At the DD-r²SCANH level, ZnTa2O6 (space group P42/mnm) (-3% uniaxial strain along [001]) shows a calculated bandgap of 5.06 eV. Experiment gives unstrained ZnTa2O6 (Pbcn) a band gap of 4.36 eV.
According to N12, tetragonal AgSnSeF (space group P4/nmm) has a formation energy from the elements of -0.96 eV atom⁻¹.
According to GGA-PBEsol, Hf2RhZn (space group P4/mmm) has an elastic constant C13 of 124.0 GPa, an elastic constant C33 of 195.4 GPa, an elastic constant C44 of 56.09 GPa, a Poisson's ratio (Voigt–Reuss–Hill average) of 0.359, a longitudinal wave velocity of the polycrystalline aggregate of 4.141 km/s and a transverse sound velocity vt of the polycrystalline aggregate of 1.943 km/s.
According to LDA, rhombohedral MgHg₄SSe₄ (space group R3m) has a V/N of 27.0 A^3/atom.
According to MEAM (force field), cubic MnFe₃ (space group Pm-3n) has a bulk modulus B0 of 148 GPa.
According to r²SCAN, stannite Cu₂CdSnS₄ (space group I-42m) (under uniaxial strain of -1.2% in the [001] direction) has a minimum optical phonon frequency ω_min at the Γ point (imaginary modes negative) of 60.06 cm-1.
At the HISS level, MgYSn2 (space group P4/mmm) shows a calculated bandgap of 0.00 eV.
At the r²SCAN level, rhombohedral CaSnO₃ (space group R-3) shows a lattice parameter along the a axis of 5.502 Å, a lattice constant c of 15.30 Å, a theoretical density of 5.136 g cm⁻³, an average nearest-neighbor distance of 2.102 Å and an average distance d_avg from Ca to the 6 nearest atoms of 2.373 Å. In experiments on it, a = 5.487, c = 15.287 Å (diffraction). In experiments on CaSnO3 (perovskite type, Pnma), the density is 5.572 g/cm³ (X-ray cell volume).
At the r²SCAN level, tetragonal Zr₄FeNi (space group I422) shows a theoretical density of 7.146 g cm⁻³, an average nearest-neighbor distance of 2.718 Å, an average distance d_avg from Ni to the 10 nearest atoms of 2.732 Å and an average distance d_avg from Fe to the 10 nearest atoms of 2.732 Å.
According to HSE, rhombohedral Sc₆YInO₁₂ (space group R-3) (using the Sc₆YGaO₁₂ cell parameters) has a calculated bandgap of 6.00 eV.
According to GGA-PBEsol, Y2Au2Sn (space group Immm) has a calculated bandgap of 0.00 eV.
According to BLYP, orthorhombic MoNi₃ (space group Pmmm) (remark: doubtful: it includes the strain energy of another functional's geometry) has a relative total energy (I4/mmm phase taken as zero) of 42.60 meV per atom.